First-principles data

* (010)-oriented Pb3CdSeTe3 surface (Amm2, orthorhombic), 13.2 Å thick: DFT (r2SCAN) (remark: doubtful: the cell's symmetry or starting geometry may have kept it from a lower structure) electron affinity 4.5 eV
* BaZnBiSb (C2/m, monoclinic), neutral interstitial C, 32-atom supercell: hybrid DFT (HSE06) density of states within about 0.4 eV of the Fermi level 0.175 states/eV per atom
* BaPb3V2O8 (Amm2, orthorhombic): hybrid DFT (HSE06) (remark: doubtful: it includes the strain energy of another functional's geometry) energy of mixing from Ba2VO4 and Pb2VO4 in the I4/mmm structure -20.07 meV/atom
* Mg3YSc3 (P63/m), (0001) surface, 10.5 Å film: DFT (r2SCAN) surface energy 1.1 J/m2
* (101)-oriented Mg2Sc2Ir4B surface (I4/mmm, tetragonal), 9.4 Å thick: DFT (PBEsol) surface energy 1.7 J/m2
* MgFeCr4O8 (Imm2, orthorhombic), neutral interstitial H, 28-atom supercell: hybrid DFT (HSE06) density of states within about 0.4 eV of the Fermi level 0.001 states/eV per atom, net spin moment of the cell 7 μB, largest spin moment on one atom 3.397 μB
* In2SeS (Imm2), sheet, 2 layers: PBEsol+D3(BJ) electron affinity 4.6 eV
* Sr4IrO6 (R-3c): DFT (PBEsol) volume 14 Å³/atom; vs observed: volume = 14.79 Å³/atom (diffraction)
* Zn8S5Te3 (P3m1, trigonal), substitutional Hg impurity at the Zn site (site 6 of 8), 1 of 32 replaced: vdW-DF-cx calculated gap between filled and empty levels 0.090 eV
* CaLa2Ru (C2/m, monoclinic), neutral interstitial H, 24-atom supercell: DFT (PBEsol) density of states within about 0.4 eV of the Fermi level 0.787 states/eV per atom
* Cs2PdH6 (Fm-3m, cubic): DD-PBE0 calculated band gap 6.0 eV
* Ga4N3As (Cm): PET-MAD-S 1.6 (machine-learned potential) energy of formation -0.3 eV/atom
* CaBi2S4 (R-3m, rhombohedral), isolated sheet, 1 ML: rVV10 ionization energy 6.7 eV
* Co4PtNi2 (R3m, rhombohedral): DFT (r2SCAN) energy of formation 0.0 eV/atom
* NaNbRhIn (F-43m): DFT (r2SCAN) bulk modulus 131 GPa
* Ca3Ni2Ga3 (P21/m, monoclinic), substitutional Hf impurity at the Ca site (9-fold site), 1 of 12 replaced: DFT (PBEsol) density of states within about 0.4 eV of the Fermi level 0.654 states/eV per atom